compound, theory, volume [Å3/atom], measured
B1 lanthanum arsenide, PET-MAD-S 1.6 (machine-learned potential), 29.1, volume = 28.72 Å³/atom (diffraction)